First-principles data

DFT-PBEsol gives neutral C in an interstitial position (C_i) in CoTe2 (Pnnm) (24-atom simulation cell, Te-rich chemical potentials) a ΔE_f of 4.06 eV.
rev-vdW-DF2 predicts that Si5C4Ge (I-4m2) has an average DOS within approximately ±0.4 eV of the Fermi level of 0.151 states/eV per atom.
DFT-PBEsol predicts that an Al-for-Si substitution (AlSi) (site 1 of 2) in coesite (SiO2) (1 out of 8) has a substitution energy E_sub of 2.50 eV.
DFT-PBEsol predicts that TiW (100) (Cmmm) (9.4 Å thick layer) has a vacuum work function of 3.88 eV.
PBE+D3(BJ) predicts that an ultrathin sheet of As2Se3 (C2/m) (layer count 4) has an electron affinity (EA) of 4.45 eV.
MACE-MPA-0 (machine-learned potential) predicts that PtPdGeSi (Pmc21) (remark: without LO-TO splitting) has a highest Γ-point phonon frequency of 322 cm-1.
DFT (LDA) gives Al2TeSe (P-6m2) a directional harmonic mean hole mass ⟨1/m_h*⟩⁻¹ of 0.295 m₀.
DFT-PBEsol gives LuF3 (0001) (P-3c1) (10.3 Å thick layer) a γ_surf of 0.50 J/m².
DFT-PBEsol gives neutral F in an interstitial position (F_i) in hexagonal WSi2 (P6222) (27-atom simulation cell, W-rich chemical potentials) (remark: doubtful: the cell isn't fully relaxed) a ΔE_f of 2.66 eV.
DFT (LDA) gives an ultrathin sheet of GaNbS2Se2 (Pm) (layer count 2) (remark: doubtful) a vacuum work function of 5.71 eV.
DFT-r2SCAN predicts that a neutral missing N atom (VN) in Ti4C3N (R-3m) (32-atom simulation cell, with respect to the elemental phases) (remark: doubtful: it includes the strain energy of another functional's geometry) has a ΔE_f of 3.19 eV.
DFT-PBE predicts that the (110) surface of GeAlAsSe (P4/mmm) (5.5 Å film) has a vacuum work function of 4.46 eV.
DFT-r2SCAN predicts that K5Sr2P3 (I4/mmm) has a bulk modulus K of 22 GPa.
MACE-MPA-0 (machine-learned potential) predicts that HfSi3O8 (C2) has a V/N of 17.7 A^3/atom.
DFT-PBE predicts that a neutral missing Sc atom (VSc) (site 2 of 2) in YSc6InN8 (Cmmm) (simulation box of 32 atoms) has an average outward displacement of the defect's nearest neighbors of 0.135 Å and a greatest distance moved by any host atom of 0.147 Å.
SCAN predicts that a neutral Sb-on-Te antisite (SbTe) (site 4 of 6) in a sheet of BiSb3Te6 (simulation box of 20 atoms) (remark: doubtful) has a total spin magnetic moment of the cell of 0.318 Bohr magnetons and a maximum atom-resolved spin moment of 0.031 Bohr magnetons.
DFT-PBE predicts that a neutral missing In atom (VIn) in CuAl2-type AgIn2 (simulation box of 24 atoms) has an average DOS within approximately ±0.4 eV of the Fermi level of 0.425 states/eV per atom.
DFT-PBE gives a Hg-for-Al substitution (HgAl) (next to 1 As and 3 P) in Al4P3As (Amm2) (1 out of 16) a substitution energy E_sub of 2.40 eV.
DFT-PBEsol predicts that Ga4P3N (P-43m) has a volumetric mass density of 4.547 g/cm3, a mean NN distance of 2.154 Å, a unit cell dimension a of 5.203 Å, an average bond length from P to its 4 closest atoms of 2.329 Å and an average bond length from N to its 4 closest atoms of 2.049 Å.
HSE06@PBE gives CuPt-ordered Ga2PAs a computed VBM–CBM gap of 1.49 eV. Experiment gives GaP0.5As0.5 (alloy, F-43m) a band gap of 2.05 eV.
DFT (LDA) gives GaAl (C2/m) an average DOS within approximately ±0.2 eV of the Fermi level of 0.388 states/eV per atom and an average Fermi velocity of 12.74 10⁵ m/s.
MACE-MPA-0+D3(BJ) (machine-learned potential) predicts that ilmenite NaBiO3 (R-3) has a V/N of 14.4 A^3/atom. As measured, it has a volume of 14.30 Å³/atom (diffraction).
PBE+U gives Sr2TiSnO6 (Fm-3m) (remark: doubtful) a directional harmonic mean hole mass ⟨1/m_h*⟩⁻¹ of 1.125 m₀.
AM05 gives GeSi5N8 (R-3m) a computed largest gap near E_F of 2.188 eV and a computed ε(lowest unoccupied) − ε(highest occupied) of 2.188 eV.
revPBE gives TiGeSi2C2Sn2 (P3m1) a magnetic moment per atom of 0.29 Bohr magnetons per atom.
DFT-PBE predicts that TiNb2Mo2N5 (P3m1) has a unit cell dimension a of 2.916 Å and a c-axis length of 14.14 Å.
RPBE predicts that PtPdSi2 (010) (Pmc21) (18.0 Å thick layer) has an average DOS within approximately ±0.2 eV of the Fermi level of 0.417 states/eV per atom.
PBEsol+U predicts that Cu2InAlO4 (11-20) (P-3m1) (7.7 Å thick layer) has a computed VBM–CBM gap of 0.56 eV.
MACE-MPA-0 (machine-learned potential) predicts that wilkmanite (Ni3Se4) (C2/m) has a formation energy from the elements of -0.28 eV per atom.
DFT-PBEsol gives SnPb2Se2Te (Immm) a unit cell dimension a of 4.342 Å, a b of 6.151 Å, a c-axis length of 13.06 Å, a volumetric mass density of 7.796 g/cm3, a mean NN distance of 3.025 Å and a minimum distance between any two atoms of 2.990 Å.
PBE+D3(BJ) predicts that neutral O in an interstitial position (O_i) in CdCl2-type MgCl2 (+2% biaxial strain in the (0001) plane, 36-atom supercell) has a greatest distance moved by any host atom of 0.784 Å.
DFT-PBE gives a neutral missing O atom (VO) (next to 1 Sc, 1 Ta and 1 Y) in YScTa2O8 (P2) (24-atom simulation cell, with respect to the elemental phases) (remark: doubtful: it includes the strain energy of another functional's geometry) a ΔE_f of 6.76 eV.